Calculated properties

Compound & Space group & System & Functional & Result & lab value \\
\hline
tetragonal YSc₂InN₄ & I4/mmm & - & r2SCAN+D3(BJ) & G_H 130.0 GPa; VRH Young's modulus 319.4 GPa; elastic constant C11 352.7 GPa; elastic constant C12 103.9 GPa; elastic constant C13 123.8 GPa & - \\
2H-Si₀.₅Ge₀.₅ & - & - & PBE & G_H 54.96 GPa; VRH Young's modulus 132.5 GPa; relative energy E_rel (reference: R3̄m structure) 21.73 meV atom⁻¹ & - \\
monoclinic MnFe₂PdNi₂ & Cm & - & SevenNet-l3i5 (machine-learned potential) & G_H 44.01 GPa; VRH Young's modulus 119.7 GPa; ν_VRH 0.360; longitudinal wave speed c_L in a polycrystal 4.831 km s⁻¹; S-wave velocity of the polycrystalline material 2.261 km s⁻¹; Debye temperature derived from elastic moduli 326.1 K & - \\
zinc blende SnC & F4̄3m & - & PBEsol & G_H 87.81 GPa; VRH Young's modulus 216.3 GPa; elastic constant C11 209.3 GPa; elastic constant C12 96.78 GPa; elastic constant C44 118.3 GPa & - \\
trigonal InAl₂As₃ & P3m1 & on the lattice of InAl2Sb3 & PET-MAD-S 1.6 (machine-learned potential) & G_H 27.48 GPa; VRH Young's modulus 57.89 GPa; elastic constant C11 59.16 GPa; elastic constant C12 4.12 GPa; elastic constant C13 0.84 GPa; elastic constant C33 64.50 GPa & - \\
trigonal Bi₃Te₂Se & P3m1 & - & GFN1-xTB (tight binding) & G_H 17.08 GPa; VRH Young's modulus 46.97 GPa; elastic constant C11 86.63 GPa; elastic constant C12 46.51 GPa; elastic constant C13 55.15 GPa; elastic constant C33 77.10 GPa & - \\
WZ InAs & - & - & PBEsol & G_H 25.42 GPa; VRH Young's modulus 66.18 GPa; elastic constant C11 92.13 GPa; elastic constant C12 41.87 GPa; elastic constant C13 30.87 GPa; elastic constant C33 108.7 GPa & InAs (F-43m): shear modulus = 28 GPa, Young's modulus = 76 GPa (polycrystal) \\
rhombohedral Ta₂Nb₂WC₅ & R3̄m & - & PET-MAD-S 1.6 (machine-learned potential) & G_H 136.0 GPa; VRH Young's modulus 346.4 GPa; elastic constant C11 428.4 GPa; elastic constant C12 145.9 GPa; elastic constant C13 191.5 GPa; elastic constant C33 378.5 GPa & - \\
cubic Zn₄SO₇ & F4̄3m & - & PET-MAD-S 1.6 (machine-learned potential) & G_H 33.47 GPa; VRH Young's modulus 93.09 GPa; elastic constant C11 162.6 GPa; elastic constant C12 131.3 GPa; elastic constant C44 55.45 GPa; ν_VRH 0.391 & - \\
fcc Cu & - & - & GFN1-xTB (tight binding) & G_H 20.18 GPa; VRH Young's modulus 55.37 GPa; elastic constant C11 88.49 GPa; elastic constant C12 64.01 GPa; elastic constant C44 28.20 GPa; ν_VRH 0.372 & shear modulus = 46 GPa (99.90% pure), Young's modulus = 130 GPa (fcc), C11 = 168.4 GPa (single crystal, 300 K, adiabatic), C12 = 121.4 GPa (fcc), C44 = 75.4 GPa (at room temperature, by averaging published measurements, on single crystals), Poisson's ratio = 0.35 (fcc, 293 K) \\
hexagonal ZnSe & P6₂22 & - & PBE+D3(BJ) & G_H 33.84 GPa; VRH Young's modulus 87.41 GPa; ν_VRH 0.292; longitudinal wave speed c_L in a polycrystal 4.427 km s⁻¹; S-wave velocity of the polycrystalline material 2.401 km s⁻¹ & ZnSe (F-43m): shear modulus = 29.1 GPa, Young's modulus = 70 GPa, Poisson's ratio = 0.306 (polycrystal, ultrasonic pulse-echo overlap), longitudinal speed of sound = 4.58 km/s, transverse speed of sound = 2.46 km/s \\
monoclinic W₃MoIr₂Cu₂ & Pm & - & SevenNet-l3i5 (machine-learned potential) & G_H 64.82 GPa; VRH Young's modulus 180.0 GPa; ν_VRH 0.388; longitudinal wave speed c_L in a polycrystal 4.659 km s⁻¹; S-wave velocity of the polycrystalline material 1.990 km s⁻¹; Debye temperature derived from elastic moduli 273.4 K & - \\